Simulation summary

tetragonal PbTiO3 (space group P4mm) (at 10 GPa) was studied in HSE06 hybrid DFT, where its calculated bandgap energy equals 2.68 eV.
Within HSE06@PBE, InAl2P2As (space group I-4m2) (on the lattice of GaAl2P2As) is found to have a calculated bandgap energy of 2.05 eV.
Within DFT (PBE), CoAl (space group P2₁3) is found to have a calculated bandgap energy of 0.00 eV. Measurements on CoAl (Pm-3m) find a band gap of 0 eV (metallic, no gap).
Within r2SCAN meta-GGA, antifluorite Rb₂S (at 8 GPa) is found to have a calculated bandgap energy of 2.90 eV.
ordered AlSb₀.₇₅P₀.₂₅ (space group P4̄3m) was studied in HSE06@PBE, where its calculated bandgap energy equals 1.47 eV.
Within GW (G0W0@PBE), B1 CaSe is found to have a calculated bandgap energy of 3.58 eV. Measurements on CaSe (Fm-3m) find a band gap of 3.85 eV (NaCl structure, 2 K, indirect, X-Gamma).
rock-salt MgSe (space group Fm3̄m) (under +5.4% shear between [110] and [001]) was studied in mBJ, where its calculated bandgap energy equals 2.48 eV. As measured, unstrained MgSe (zinc blende, F-43m) has a band gap of 4.05 eV (300 K).
CsCl-type CsBr was studied in HSE06@PBE, where its calculated bandgap energy equals 5.77 eV. As measured, it has a band gap of 7.3 eV.
Within PBE0@PBE, NaNbS2 (space group P63/mmc) (-1% uniaxial strain along [0001]) is found to have a calculated bandgap energy of 1.66 eV.
AgAl₃ (space group P6̄m2) was studied in DFT-LDA, where its calculated bandgap energy equals 0.00 eV.
Within GW (G0W0@PBEsol), antifluorite Li₂O (+1.2% (111) biaxial strain) is found to have a calculated bandgap energy of 7.27 eV. Measurements on unstrained Li2O (Fm-3m) find an optical gap of 6.6 eV (optical absorption).
CsRbBr2 (space group P4/mmm) was studied in r2SCAN0, where its calculated bandgap energy equals 6.48 eV.